| crystal | symmetry | lab value | theory | result |
|---|---|---|---|---|
| Na$_6$PoO$_6$ | R$\bar{3}$ | - | HSE06 | calculated direct band gap 2.91 eV; bandgap calculated with spin–orbit coupling (SOC) 2.82 eV; calculated smallest direct gap including spin–orbit coupling (SOC) 2.93 eV |
| double perovskite Ca$_2$GaNbO$_6$ | - | - | r²SCAN | calculated direct band gap 4.38 eV |
| MgIn6Cl8 | R-3 | - | HSE06 | calculated direct band gap 3.12 eV; bandgap calculated with spin–orbit coupling (SOC) 3.07 eV |
| Na$_2$V$_3$O$_7$ | P$\bar{3}$ | - | r2SCAN+U | calculated direct band gap 2.07 eV |
| Bi$_6$GeTe$_{10}$ | R$\bar{3}$m | - | HSE06 | calculated direct band gap 0.92 eV; bandgap calculated with spin–orbit coupling (SOC) 0.00 eV |
| Au$_2$(Se$_6$)(AsF$_6$)$_2$ | P$\bar{1}$ | - | HSE06 | calculated direct band gap 2.28 eV; bandgap calculated with spin–orbit coupling (SOC) 2.09 eV; calculated smallest direct gap including spin–orbit coupling (SOC) 2.23 eV |
| CdZnSe$_2$ | P3m1 | CdZnSe2 (alloy, F-43m): band gap = 2.1 eV (experimental value quoted from Adachi's 2009 compilation) | GW (G0W0 from r2SCAN) | calculated direct band gap 2.05 eV; quasiparticle weight at the valence band maximum 0.78; QP renormalization factor Z$_{CBM}$ 0.81; bandgap calculated with spin–orbit coupling (SOC) 1.93 eV; calculated smallest direct gap including spin–orbit coupling (SOC) 1.93 eV |
| PdP$_2$O$_6$ | Pmna | - | HSE06 | calculated direct band gap 4.06 eV; bandgap calculated with spin–orbit coupling (SOC) 3.92 eV |